Computed values

## hexagonal Ti6PdSe2 (No. 189), on the lattice of Zr6PdSe2
r2SCAN results
elastic stiffness constant C33: 88.67 GPa
elastic stiffness constant C44: 30.30 GPa
Poisson's ratio (Voigt–Reuss–Hill average): 0.217
longitudinal sound speed in the polycrystalline material: 4.076 km/s
vt (polycrystal): 2.450 km/s
elastic-constant Debye temperature TD: 296.6 K

## Fe2RuB3 (R32)
r2SCAN results
enthalpy of formation: -0.03 eV per atom

## monoclinic Ir4In3Pb3 (No. 10)
PET-MAD-S 1.6 (machine-learned potential) results
enthalpy of formation: 0.03 eV per atom

## hexagonal MnCoGe (No. 194)
HISS results
near-Fermi-level density of states (DOS, window half-width ≈ 0.2 eV): 0.213 states/eV per atom
spin polarization near the Fermi level: -5.16 %
max. atomic spin moment ms: 3.892 μB
measured: ordered moment 2.4 μB (hexagonal Ni2In-type, for Mn, NMR)

## cubic PtN2 (platinum pernitride) (No. 205), +1.5% uniaxial strain along [001]
HSE06 results
remark: doubtful
electron effective mass: 0.63 mₑ

## hexagonal Zr4SnC2Se (No. 187)
PBEsol results
cell volume per atom: 16.8 Å3/atom

## trigonal Li2NaTa3O9 (No. 164)
DD-PBE0 results
calculated minimum direct band gap: 4.097 eV

## tetragonal Ni9AuSn2 (No. 123)
PBEsol+SOC results
near-Fermi-level density of states (DOS, window half-width ≈ 0.4 eV): 1.247 states/eV per atom
max. atomic spin moment ms: 0.336 μB
largest absolute orbital contribution to an atom's magnetic moment: 0.025 μB

## monoclinic La3In4Ge2 (No. 12)
LDA results
near-Fermi-level density of states (DOS, window half-width ≈ 0.2 eV): 0.364 states/eV per atom

## Ca2Al2S5 (P-3m1), on the lattice of Ca2Al2Se5
rev-vdW-DF2 results
calculated minimum direct band gap: 1.125 eV

## orthorhombic Zr4Ti2WBi (No. 38)
SOGGA11 results
near-Fermi-level density of states (DOS, window half-width ≈ 0.2 eV): 0.879 states/eV per atom

## monoclinic NbRh (No. 10)
MACE-MPA-0 (machine-learned potential) results
enthalpy of formation: -0.40 eV per atom

## Sc5Co4Pb (P4/mmm)
r2SCAN results
magnetic moment: 0.14 Bohr magnetons per atom

## rhombohedral Ti5In2N3 (No. 166)
PBEsol results
near-Fermi-level density of states (DOS, window half-width ≈ 0.2 eV): 0.575 states/eV per atom

## cubic MoCo (No. 221)
SevenNet-0 (machine-learned potential) results
remark: not the ground state
cell volume per atom: 13.4 Å3/atom

## HgMg5Se4Te2 (P3m1)
EV93 results
electron effective mass: 0.20 mₑ

## MnHfF6 (R-3)
MACE-MPA-0 (machine-learned potential) results
remark: doubtful
longitudinal sound speed in the polycrystalline material: 5.424 km/s
vt (polycrystal): 2.450 km/s
elastic-constant Debye temperature TD: 314.6 K

## orthorhombic LiSb3O4Br2 (No. 38), -2% biaxial strain in the (100) plane
HSE06 results
electron effective mass: 0.56 mₑ

## orthorhombic FeCo2Ni5 (No. 65)
r2SCAN results
magnetic moment: 1.27 Bohr magnetons per atom

## triclinic C8H8O2Te2 (No. 2), at 3 GPa
HSE06+D3(BJ) results
near-Fermi-level density of states (DOS, window half-width ≈ 0.4 eV): 0.064 states/eV per atom

## monoclinic Ta2Nb7 (No. 12), at 6 GPa
r2SCAN results
calculated VBM–CBM gap: 0.00 eV

## tetragonal BaCu2SnGe (No. 107), +2.4% biaxial strain in the (001) plane, other dimensions held
PBEsol results
near-Fermi-level density of states (DOS, window half-width ≈ 0.2 eV): 0.426 states/eV per atom
strain-induced change in total energy: 11.84 meV per atom
mean in-plane normal stress in the tension-positive convention: 3.507 GPa

## triclinic Ti2VTe4 (No. 2)
PBEsol results
cell volume per atom: 22.6 Å3/atom

## tetragonal AgBSe2 (No. 122)
r2SCAN results
cell volume per atom: 19.1 Å3/atom